Simulation summary

- fergusonite lutetium tantalate (space group C2/c): AK13 calculated widest gap in the density of states around EF 4.601 eV, calculated energy gap between occupied and unoccupied states 4.601 eV
- FeH2O5P (space group C2/c): DFT-HSE06 (remark: not the ground state) calculated widest gap in the density of states around EF 3.137 eV, calculated energy gap between occupied and unoccupied states 3.137 eV, largest atomic spin magnetic moment 4.176 μB
- TiO2-II (space group Pbcn), Ce substituting for Ti, 1 in 8: DFT-HSE06 calculated widest gap in the density of states around EF 3.975 eV, calculated energy gap between occupied and unoccupied states 3.975 eV [experimental value: TiO2 (Pbcn): band gap = 3.18 eV (powder, nanostructure, valence-loss EELS and UV-VIS diffuse reflectance)]
- CsNa2As (space group Pmmn): SCAN+rVV10 calculated widest gap in the density of states around EF 0.499 eV, calculated energy gap between occupied and unoccupied states 0.499 eV
- Ba2LaNbO6 (space group C2/m), Ag atom occupying a Nb lattice site, 1 out of 4: DFT-HSE06 (remark: doubtful) calculated widest gap in the density of states around EF 1.931 eV
- ordered Cd0.75Hg0.25S (space group P1), Br atom occupying a S lattice site (site 8 of 8), 1 out of 16: DFT-HSE06 calculated widest gap in the density of states around EF 1.507 eV, calculated energy gap between occupied and unoccupied states 0.000 eV
- AlGa5InSb7 (space group Cm), neutral missing Ga atom (site 3 of 5), 28-atom host supercell: DFT-HSE06 calculated widest gap in the density of states around EF 0.220 eV, calculated energy gap between occupied and unoccupied states 0.000 eV
- AlF6Fe (space group R-3): DFT-HSE06 calculated widest gap in the density of states around EF 5.587 eV, calculated energy gap between occupied and unoccupied states 5.587 eV, largest atomic spin magnetic moment 4.309 μB
- RbS2Sb (space group P-1): MN15 calculated widest gap in the density of states around EF 3.659 eV, calculated energy gap between occupied and unoccupied states 3.659 eV
- Al5P2Sb3 (space group Imm2): B3LYP calculated widest gap in the density of states around EF 1.665 eV, calculated energy gap between occupied and unoccupied states 1.665 eV
- Br4RaSr (space group R-3m), Y atom occupying a Sr lattice site, 1 out of 4: TASK calculated widest gap in the density of states around EF 4.981 eV, calculated energy gap between occupied and unoccupied states 0.000 eV
- Cl3InMg (space group Pm-3m): DFT-HSE06 calculated widest gap in the density of states around EF 4.350 eV, calculated energy gap between occupied and unoccupied states 4.350 eV
- SnPt2Se6, In substituting for Sn in a sheet, 1 in 4: vdW-DF-cx calculated widest gap in the density of states around EF 1.589 eV, calculated energy gap between occupied and unoccupied states 0.000 eV
- B3CsH3 (space group Fm-3m), neutral Cs self-interstitial, 28-atom host supercell: B1WC calculated widest gap in the density of states around EF 3.974 eV, calculated energy gap between occupied and unoccupied states 0.000 eV
- GaS (space group R-3m): DFT-HSE06 calculated widest gap in the density of states around EF 2.449 eV, calculated energy gap between occupied and unoccupied states 2.449 eV [experimental value: GaS (3-layer polytype, R-3m): band gap = 2.55 eV (film, room-temperature photoluminescence)]
- ordered Hg0.25Zn0.75S (space group Pm), neutral missing S atom (site 3 of 8), 32-atom host supercell: r²SCAN0 calculated widest gap in the density of states around EF 2.981 eV, calculated energy gap between occupied and unoccupied states 2.981 eV
- Cd5Hg2Se7 (space group P1): SCAN0 calculated widest gap in the density of states around EF 1.651 eV, calculated energy gap between occupied and unoccupied states 1.651 eV
- silver(III) oxide (space group Fdd2): r²SCAN+rVV10 calculated widest gap in the density of states around EF 0.710 eV, calculated energy gap between occupied and unoccupied states 0.710 eV
- K5CoSeO2 (space group P4/mmm), neutral O vacancy, 36-atom cell: r²SCAN50 (remark: doubtful: the run may have ended in a false, metastable or unconverged electronic or spin state) calculated widest gap in the density of states around EF 1.978 eV, calculated energy gap between occupied and unoccupied states 0.000 eV
- scheelite zirconium germanate, Sc atom occupying a Ge lattice site, 1 out of 8: PBE0 (remark: doubtful: the run may have ended in a false, metastable or unconverged electronic or spin state) calculated widest gap in the density of states around EF 5.389 eV, calculated energy gap between occupied and unoccupied states 0.000 eV, largest atomic spin magnetic moment 0.128 μB
- Pb6S2Se3Te (space group P3m1), neutral missing Pb atom (site 6 of 6), 36-atom host supercell: DFT (LDA) calculated widest gap in the density of states around EF 0.548 eV, calculated energy gap between occupied and unoccupied states 0.000 eV
- ZrTi2Pt3Si3 (space group P3m1), As substituting for Si (site 1 of 3), 1 in 12: DFT-HSE06 calculated widest gap in the density of states around EF 1.637 eV, calculated energy gap between occupied and unoccupied states 0.000 eV
- Pt3S2Se3Te, P atom occupying a Se lattice site (site 3 of 3) in a sheet, 1 out of 9: DFT-HSE06 calculated widest gap in the density of states around EF 1.169 eV, calculated energy gap between occupied and unoccupied states 0.000 eV
- TiAuAl (space group F-43m), Pb substituting for Al, 1 in 8: r²SCAN+rVV10 calculated widest gap in the density of states around EF 0.786 eV, calculated energy gap between occupied and unoccupied states 0.000 eV
- BiMgRb (space group P4/nmm), neutral missing Mg atom, 24-atom host supercell: BLYP calculated widest gap in the density of states around EF 0.423 eV, calculated energy gap between occupied and unoccupied states 0.000 eV
- orthorhombic perovskite strontium stannate (space group Pnma): PBEsol+D3 calculated widest gap in the density of states around EF 1.823 eV, calculated energy gap between occupied and unoccupied states 1.823 eV [experimental value: optical gap = 3.88 eV (298 K, direct allowed, undoped sample, UV-visible absorption)]
- S6TeZn7 (space group R3m), neutral missing S atom (site 3 of 6), 42-atom host supercell: DFT-HSE06 calculated widest gap in the density of states around EF 0.920 eV, calculated energy gap between occupied and unoccupied states 0.920 eV
- NaHgPO4 (space group Cmcm), As substituting for P, 1 in 4: DFT-HSE06 calculated widest gap in the density of states around EF 3.182 eV, calculated energy gap between occupied and unoccupied states 3.182 eV
- Cu2MgO8P2 (space group P1), neutral missing Cu atom (site 2 of 2), 26-atom host supercell: DFT-PBEsol calculated widest gap in the density of states around EF 3.829 eV, calculated energy gap between occupied and unoccupied states 0.017 eV
- ordered Cd0.5Zn0.5S (space group P-4m2), neutral missing Cd atom, 32-atom host supercell: r²SCAN+D4 (remark: doubtful) calculated widest gap in the density of states around EF 2.053 eV
- RuSeTe (space group P213), neutral Se-on-Ru antisite, 24-atom cell: DFT-HSE06 calculated widest gap in the density of states around EF 0.345 eV, calculated energy gap between occupied and unoccupied states 0.000 eV
- ScAg2GaS4 (space group I-4), neutral Ag vacancy (site 1 of 2), 32-atom cell: DFT-HSE06 calculated widest gap in the density of states around EF 2.911 eV, calculated energy gap between occupied and unoccupied states 0.000 eV